DFT results

Crystal; Symmetry; System; measured; Method; Remark; Result
Cd4SSe3; Pmm2; As substituting for S, 1 in 4; -; vdW-DF2; doubtful: it includes the strain energy of another functional's geometry; substitution energy 2.2 eV
ZnMg4STe2Se2; P1; -; -; r²SCAN+rVV10; -; volume 27 Å³/atom
Ga2In3N5; R3m; neutral N_i defect, 30-site supercell, all Δμ = 0 relative to the elemental phases; -; MACE-MPA-0 (machine-learned potential); -; formation energy 2.2 eV
InTi4SbN2; P-6m2; neutral N_i defect, 32-site supercell, all Δμ = 0 relative to the elemental phases; -; LDA; doubtful: it includes the strain energy of another functional's geometry; formation energy -0.7 eV
Sn2SSe2Te; C2/m; neutral V_Se defect, 24-site supercell, all Δμ = 0 relative to the elemental phases; -; r²SCAN+D3(BJ)-ATM+SOC; doubtful: it includes the strain energy of another functional's geometry; formation energy 1.4 eV
Y6Ir3Co2NiZn3; Imm2; -; -; SOGGA; doubtful: it includes the strain energy of another functional's geometry; energy of mixing from Y2IrCoZn and Y2IrNiZn in the Imm2 structure 0.110 meV/atom
HfCoNiGa; F-43m; (110) surface, 8.5 Å film; -; HSE06; -; magnetic moment 0.3 μB/atom
Nb3Ta3Hf2C8; C2/m; Ti_Hf defect, on 1 of 4 sublattice sites; -; PBEsol; -; density of states within about 0.4 eV of the Fermi level 0.315 states/eV per atom
ScHfPt4Si2; Amm2; -; -; AM05; doubtful: it includes the strain energy of another functional's geometry; formation energy -1.1 eV/atom
Ba3NiRu2Ir3Sb6; F222; -; -; PET-OMat-S (machine-learned potential); -; volume 25 Å³/atom
PtRu5; P-62m; Ir_Ru defect (next to 3 Pt and 9 Ru), on 1 of 30 sublattice sites; -; SevenNet-l3i5 (machine-learned potential); -; substitution energy 0.0 eV
CaPd4Sn2; I4/mcm; (101) surface, 8.7 Å film; -; r2SCAN; -; surface energy 1.2 J/m2
TaMnFeSn; F-43m; (110) surface, 8.6 Å film; -; r2SCAN; -; largest spin moment on one atom 3.739 μB
hexagonal YH3O3; -; (0001) facet, 3.5 Å thick film; -; vdW-DF-cx; doubtful: it includes the strain energy of another functional's geometry; surface energy 0.5 J/m2
Pd3Ta; P63/mmc; (10-11) facet, 13.2 Å thick film; -; PBEsol; -; density of states within about 0.2 eV of the Fermi level 0.492 states/eV per atom
ZnNaP; P63/mmc; neutral Kr_i defect, 24-site supercell, all Δμ = 0 relative to the elemental phases; -; r²SCAN+rVV10+SOC; doubtful: it includes the strain energy of another functional's geometry; formation energy 2.8 eV
4H-SiC; P63mc; Fe substituting for Si (site 2 of 2), 1 in 16; undoped SiC (4H polytype, P63mc): band gap 3.26 eV; MGGAC; -; "calculated widest gap near the Fermi level 1.191 eV; calculated gap between filled and empty levels 1.191 eV"
Ge7Si3; I-4m2; Sb_Ge defect (site 3 of 4), on 1 of 21 sublattice sites; -; HSE06; -; substitution energy 1.2 eV
TlCdF2Cl; P4mm; Br substituting for Cl, 16.7% Br; -; DD-RSH-CAM; -; "calculated widest gap near the Fermi level 4.889 eV; calculated gap between filled and empty levels 4.889 eV"
ZrPt6Sn; P4/mmm; Ga substituting for Sn, 1 in 4; -; r2SCAN; -; "lattice constant a 4.010 Å; lattice constant c 8.028 Å; mean distance from the doped site to its 12 nearest neighbours 2.817 Å; change in volume per atom -1.030 %"
SbSeCl; P3m1; sheet, 2 layers; -; HSE12; doubtful; ionization potential 5.5 eV
InPt2ScSr; I-4m2; W_Sc defect, on 1 of 5 sublattice sites; -; PET-OMat-S (machine-learned potential); -; substitution energy 3.3 eV
Al3In3PAs5; Pm; Si_Al defect (next to 3 As and 1 P), on 1 of 6 sublattice sites; -; PET-OMat-S+D3(BJ) (machine-learned potential); -; substitution energy 1.4 eV
Co3Pt5; P4/mmm; -; -; BEEF-vdW; -; magnetic moment 0.9 μB/atom
Ti2MgC; R-3m; Si_C defect, on 1 of 7 sublattice sites; -; PBEsol; -; density of states within about 0.4 eV of the Fermi level 0.629 states/eV per atom
Al8As7Sb; Pmm2; Si substituting for Al (site 6 of 6), 1 in 16; -; TASK; -; "calculated widest gap near the Fermi level 1.657 eV; calculated gap between filled and empty levels 0.000 eV"
AuTi; -; (100) surface slab, thickness: approx. 14 Å; -; HSE06; doubtful; work function 4.3 eV
SnCa3; P63/m; (10-11) facet, 12.4 Å thick film; -; r²SCAN+D3(BJ); -; work function 3.2 eV
Pd5Ir; P-6m2; Pt_Pd defect (site 2 of 3), on 1 of 45 sublattice sites; -; BEEF-vdW; -; density of states within about 0.4 eV of the Fermi level 1.754 states/eV per atom
Al3PdRh2Hf3; P-62m; (10-10) facet, 18.5 Å thick film; -; r2SCAN; -; work function 4.1 eV
BiIrBa2O6; P-1; -; -; MACE-MPA-0 (machine-learned potential); -; bulk modulus 118 GPa
Cu2ZnSiSe4; Pmn21; -; band gap 2.2 eV (wurtz-stannite, indirect, E parallel to c, extrapolated to 0 K); DD-r²SCANH; -; "calculated widest gap near the Fermi level 1.742 eV; calculated gap between filled and empty levels 1.742 eV"